First-principles data

tetragonal LaVO4 / r2SCAN meta-GGA / atomic volume 15.2 A^3/atom [expt.: LaVO4 (P21/c): volume 13.90 Å³/atom (293 K, diffraction)]